With PBEsol, we obtain for MgY2Te4 (C2/m, No. 12) a harmonic mean of the directional hole effective masses of 0.319 mₑ, a VRH shear modulus G of 20.79 GPa, a Young's modulus (Voigt–Reuss–Hill average) of 52.43 GPa, a Poisson's ratio (Hill) of 0.261 and a vL (polycrystal) of 3.439 km/s. With DD-r2SCANH, we obtain for a beryllium substitutional on magnesium (BeMg) in magnesium acetylide (P42/mnm, No. 136) (25% Be doping) (remark: doubtful: the cell's symmetry or starting geometry may have kept it from a lower structure) a calculated largest gap near EF of 4.529 eV and a calculated HOMO-LUMO gap of 4.529 eV. With HSE12s, we obtain for a 2D form of Mo3S3SeTe2 (Cm, No. 8) (N = 2 layers) a calculated band gap of 0.87 eV. Calculations on a neutral Pd interstitial in IrPd3Ni4Si8 (Cm) (32-atom cell, from the pure elements) with r2SCAN+rVV10 (remark: doubtful: it includes the strain energy of another functional's geometry) yield a formation energy of 0.11 eV. With PBEsol, we obtain for TlCu3Se2 (100) (C2/m, No. 12) (film thickness 13.8 Å) a surface formation energy of 0.49 J m-2. With r²SCAN, we obtain for a carbon substitutional on phosphorus (CP) (next to 2 Pd and 2 Si) in PdSi2P3 (Imm2, No. 44) (on 1 of 15 sublattice sites) an a-axis length of 3.513 angstrom, a cell parameter along the b axis of 11.17 angstrom, a c-axis length of 5.431 angstrom, an average nearest-neighbor distance at the 4-coordinate dopant site of 1.963 angstrom and a relative variation of the volume per atom of -3.140 %. With PBEsol, we obtain for K5AuI4 (I4/mmm, No. 139) a stiffness matrix element C33 of 29.76 GPa, a stiffness matrix element C44 of 3.24 GPa, a Poisson's ratio (Hill) of 0.289, a vL (polycrystal) of 2.375 km/s, an isotropic aggregate VS of 1.293 km/s and an elastic-constant Debye temperature TD of 123.7 K. Calculations on Ca2PdIn (110) (P4/mmm, No. 123) (film thickness 7.4 Å) with HSE06 yield a DOS near EF (about ±0.2 eV) of 0.626 states/eV per atom. With r²SCAN, we obtain for a mercury substitutional on aluminum (HgAl) in rhombohedral perovskite lanthanum aluminate (on 1 of 14 sublattice sites) (remark: doubtful) a substitution energy E_sub of 11.52 eV. With PET-OMat-S (machine-learned potential), we obtain for HfTi2Zn3 (P4/mmm, No. 123) (remark: without LO-TO splitting) a highest optical phonon frequency at Γ of 240 cm-1. Calculations on Sb2SeTe2 (C2/m) with SCAN+rVV10 (remark: doubtful: the gap is so narrow that the bands may be crossed or inverted) yield a calculated minimum direct energy gap of 0.111 eV. In experiments on Sb2SeTe2 (R-3m), the band gap is 0.34 eV (296 K, optical transmission). Calculations on a selenium substitutional on bromine (SeBr) in hexagonal lanthanum bromide (on 1 of 18 sublattice sites) with r²SCAN yield an a-axis length of 8.094 angstrom, a c-axis length of 4.510 angstrom, an average nearest-neighbor distance at the 11-coordinate dopant site of 3.469 angstrom and a relative variation of the volume per atom of 0.403 %. With M06-SX, we obtain for NpP (Fm-3m) a maximum site-projected spin moment of 3.422 μ_B. Experiment gives it an ordered moment of 2.2 μB (for Np). Calculations on Li2NiO2 (0001) (P-3m1, No. 164) (film thickness 9.9 Å) with HSE06 yield a net magnetization of 0.40 μB/atom. Calculations on Cd2SnBr6 (C2/m) with r2SCAN+D3(BJ) yield a cell volume per atom of 30.9 Å^3/atom. Calculations on neutral interstitial scandium (Sc_i) in Sc8Se (P-62m, No. 189) (supercell size: 27 atoms, chemical potential limit: Se-rich) with LDA (remark: doubtful: it includes the strain energy of another functional's geometry) yield a formation energy of 2.06 eV. With r²SCAN, we obtain for BaZn2Al (R-3m, No. 166) a formation energy from the elements of -0.23 eV atom⁻¹. Calculations on a zinc substitutional on aluminum (ZnAl) in Ta2MoAlN2 (P4/nmm, No. 129) (on 1 of 8 sublattice sites) with r²SCAN (remark: doubtful) yield a substitution energy E_sub of 0.20 eV. Calculations on Sr2Ir2Si (010) (C2/c, No. 15) (film thickness 9.2 Å) with PBEsol yield a vacuum work function of 2.99 eV. Calculations on a neutral P interstitial in K3NaP2O6F2 (P-3m1) (42-atom cell) with SCAN+rVV10 yield a total magnetization of the cell of 1 μ_B and a maximum site-projected spin moment of 0.146 μ_B. Calculations on an iron substitutional on manganese (FeMn) in thortveitite-type manganese pyrophosphate (on 1 of 8 sublattice sites) with r²SCAN (remark: not the ground state) yield a substitution energy E_sub of 1.68 eV. With r2SCAN+D3(BJ)-ATM, we obtain for an iodine substitutional on selenium (ISe) in Sc4As3Se (Cmmm, No. 65) (on 1 of 4 sublattice sites) a DOS near EF (about ±0.4 eV) of 0.306 states/eV per atom. Calculations on Mg4Ag3 (I4/mmm, No. 139) with PBEsol yield a cell volume per atom of 18.3 Å^3/atom. Calculations on a palladium substitutional on copper (PdCu) in chalcopyrite copper aluminum diselenide (on 1 of 16 sublattice sites) with TM yield a calculated HOMO-LUMO gap of 0.219 eV. Calculations on Co2NiCu (R3m, No. 160) with SevenNet-0 (machine-learned potential) yield a wavenumber of the lowest-lying optical phonon at the Brillouin zone centre (negative if imaginary) of 63.06 cm-1. With LDA, we obtain for a sheet of CoSeS (P3m1) (1 layer) a DOS near EF (about ±0.2 eV) of 0.507 states/eV per atom. With PBEsol, we obtain for a neutral aluminum vacancy (VAl) in Zr3Ir2RhAl3 (P31m, No. 157) (relative to the pure elements, supercell of 27 atoms) a formation energy of 2.83 eV. With WC, we obtain for NbAu2Zn3 (101) (P4/mmm, No. 123) (film thickness 11.1 Å) a DOS near EF (about ±0.2 eV) of 0.545 states/eV per atom. Calculations on a (001) surface slab of Au2Ag8Zn (thickness: approx. 12 Å, indexing: ordered cell, substitution: Cd for outermost Ag) with HSEsol yield a vacuum work function of 4.08 eV. With HSE06, we obtain for a neutral sulfur vacancy (VS) in Cs4SSe (R-3m, No. 166) (periodic cell with 24 atoms) a calculated largest gap near EF of 1.657 eV. With HSE06, we obtain for a neutral antimony-on-aluminum antisite (SbAl) in Zr5AlSb3 (P63/mcm, No. 193) (periodic cell with 36 atoms) a DOS near EF (about ±0.4 eV) of 0.378 states/eV per atom. With HSE06, we obtain for a neutral nitrogen vacancy (VN) (site 2 of 2) in Zr3N2 (R3m, No. 160) (periodic cell with 35 atoms) a DOS near EF (about ±0.4 eV) of 0.444 states/eV per atom.